{"formula": "MgMnGe", "sg": "P6̄2m", "xc": "DFT-r2SCAN", "maximum local magnetic moment [Bohr magnetons]": 3.70, "μ_0M_s [T]": 0.00, "abs(P(EF)) [%]": 0.0, "min(E_non-FM) − EFM [meV per magnetic atom]": -131, "experiment": "MgMnGe (P4/nmm): ordered moment = 2.9 μB (powder, for Mn, 2 K, neutron diffraction)"}
{"formula": "lanthanum sulfochloride", "sg": "Pnma", "xc": "DFT-PBE", "magnetic moment per atom [μB/atom]": 0.00}
{"formula": "Rb₂LiAlF₆", "sg": "P3̄m1", "xc": "r²SCAN0", "volume per atom [Å3/atom]": 14.4}
{"formula": "CrGeO₄", "sg": "I4₁/a", "case": "transition: Curie", "xc": "PBE force theorem", "Curie-Weiss temperature ΘCW from force-theorem exchange parameters [K]": 394, "energy width of the spin-wave dispersion within the force-theorem approach [meV]": 185, "spin-wave stiffness constant (magnetic force theorem) [meV Å²]": 172}
{"formula": "Sr2CuO2F2", "sg": "I4/mmm", "xc": "DFT-r2SCAN", "crystal density [g/cm3]": 5.11, "energy of cohesion [eV/atom]": 5.04}
{"formula": "Cs2CoAuF6", "sg": "I4/mmm", "xc": "r²SCAN+U", "crystal density [g/cm3]": 6.05}
{"formula": "MnFe₃B₂", "sg": "Fmm2", "xc": "DFT-r2SCAN", "E_form [eV/atom]": -0.24}
{"formula": "NbSiSe4Br4", "sg": "P-1", "xc": "r²SCAN+D4", "magnetic moment per atom [μB/atom]": 0.00}
{"formula": "sperrylite (platinum diarsenide)", "xc": "the RPA on formation and cohesion (on PBEsol's orbitals)", "remark": "from grey As", "formation energy in the random phase approximation [eV/atom]": -0.58, "experiment": "formation enthalpy = -175.7 kJ/mol (powder, 298 K, torsion effusion decomposition pressures)"}
{"formula": "Na₂(HSO₄)₂·H₂O", "sg": "P1", "xc": "r²SCAN+rVV10", "crystal density [g/cm3]": 2.29, "E_hull (compound itself excluded from the hull) [meV per atom]": 42, "energy of cohesion [eV/atom]": 4.06}
{"formula": "BaFeH₈", "sg": "I4̄m2", "xc": "DFT-r2SCAN", "magnetic moment per atom [μB/atom]": 0.00}
{"formula": "NiPdHg₄", "sg": "P4/mmm", "xc": "DFT-r2SCAN", "E_form [eV/atom]": -0.04}
{"formula": "Ti₅Bi₃", "sg": "P6₃/mcm", "xc": "DFT-PBEsol", "crystal density [g/cm3]": 9.06, "total density of states (TDOS) at EF [per eV per atom]": 1.07}
{"formula": "ordered Ba₀.₅Ca₀.₅Cl₂", "sg": "P2₁/c", "xc": "r²SCAN+rVV10", "volume per atom [Å3/atom]": 25.8}
{"formula": "zinc metaborate", "sg": "I4̄", "xc": "DFT-PBE", "crystal density [g/cm3]": 4.19, "E_hull (compound itself excluded from the hull) [meV per atom]": 45, "energy of cohesion [eV/atom]": 5.83, "experiment": "ZnB2O4 (phase not stated): density = 4.2 g/cm³ (single crystal)"}
{"formula": "Th₂Ru₆BC", "sg": "Fm3̄m", "case": "non-spin-polarized", "xc": "DFT-r2SCAN", "crystal density [g/cm3]": 12.05, "energy of cohesion [eV/atom]": 6.77, "total density of states (TDOS) at EF [per eV per atom]": 0.35}
{"formula": "HfTaB₄", "sg": "P6/mmm", "xc": "DFT-PBE", "crystal density [g/cm3]": 11.66, "E_hull (compound itself excluded from the hull) [meV per atom]": -11, "energy of cohesion [eV/atom]": 7.43, "total density of states (TDOS) at EF [per eV per atom]": 0.22}
{"formula": "Cs3FeO(AsO4)", "sg": "Ima2", "xc": "r²SCAN+U", "volume per atom [Å3/atom]": 23.3}
{"formula": "Na₃PbCl₆", "sg": "P2₁/c", "xc": "r²SCAN+rVV10", "remark": "the magnetic order is undecided", "magnetic moment per atom [μB/atom]": 0.10}
{"formula": "ZrMn₂Si₂", "sg": "I4/mmm", "xc": "DFT-PBE", "magnetic moment per atom [μB/atom]": 0.78}
{"formula": "barium dibromide", "sg": "P3̄m1", "xc": "DFT-PBE", "crystal density [g/cm3]": 3.35, "E_hull (compound itself excluded from the hull) [meV per atom]": 73, "energy of cohesion [eV/atom]": 3.74, "experiment": "BaBr2 (C23, Pnma): density = 4.781 g/cm³; BaBr2 (Pnma): cohesive energy = 3.97 eV per atom"}
{"formula": "Cu2GaSe2Br", "sg": "I-4m2", "xc": "r²SCAN+rVV10", "crystal density [g/cm3]": 5.52, "E_hull (compound itself excluded from the hull) [meV per atom]": 33, "energy of cohesion [eV/atom]": 3.50}
{"formula": "defect chalcopyrite HgAl₂Se₄", "xc": "G₀W₀@r²SCAN", "lowest direct Eg^QP (G0W0 from r2SCAN) [eV]": 2.92, "direct QP gap minus fundamental QP gap (G_0W_0 from r2SCAN) [eV]": 0.00}
{"formula": "Fe₅O₄(BO₃)₂", "sg": "P1", "xc": "r²SCAN+U", "crystal density [g/cm3]": 3.64}
{"formula": "A15 Mo₃Al", "xc": "DFT-r2SCAN", "crystal density [g/cm3]": 8.64, "E_hull (compound itself excluded from the hull) [meV per atom]": -130, "energy of cohesion [eV/atom]": 5.38, "total density of states (TDOS) at EF [per eV per atom]": 0.43, "experiment": "density = 8.619 g/cm³ (X-ray)"}
{"formula": "Rh₂Pt₃In₆", "sg": "P4/mmm", "xc": "DFT-PBE", "bulk modulus [GPa]": 123}
{"formula": "MnOsIrGa", "sg": "F4̄3m", "xc": "PBEsol with spin-orbit coupling, self-consistent", "magnetic anisotropy constant K (PBEsol, self-consistent) [MJ/m³]": 12.41, "magnetic anisotropy energy (MAE) per magnetic atom from self-consistent PBEsol calculations [meV]": 4.217}
{"formula": "NaZn₄Sb₃", "sg": "R3̄m", "xc": "DFT-r2SCAN", "bulk modulus [GPa]": 36}
{"formula": "PtSbTe", "sg": "P213", "xc": "DFT-r2SCAN", "E_form [eV/atom]": -0.43}
{"formula": "CuCoO(AsO₄)", "sg": "C2/c", "xc": "DFT-r2SCAN", "maximum local magnetic moment [Bohr magnetons]": 0.64, "μ_0M_s [T]": 0.00, "min(E_non-FM) − EFM [meV per magnetic atom]": -9}
{"formula": "beryllium monoxide", "sg": "Cmc2₁", "xc": "DFT-HSE06", "volume per atom [Å3/atom]": 7.2, "experiment": "BeO (P63mc): volume = 6.90 Å³/atom (diffraction)"}
{"formula": "Tl6MgO4", "sg": "R3", "xc": "r²SCAN+rVV10", "magnetic moment per atom [μB/atom]": 0.00}